PBEsol gives tetragonal Cl4CuSc in I-4 (remark: without LO-TO splitting) a highest-frequency Γ mode without LO–TO splitting of 369 cm^-1.
WC gives hexagonal TeZn in P6_422 (+2.4% biaxial strain in the (11-20) plane, other dimensions held) (remark: without LO-TO splitting) a highest-frequency Γ mode without LO–TO splitting of 198 cm^-1. Measurements on unstrained TeZn (zinc blende, F-43m) find a highest zone-centre phonon of 177 cm⁻¹ (single crystal, 300 K, off-resonance Raman).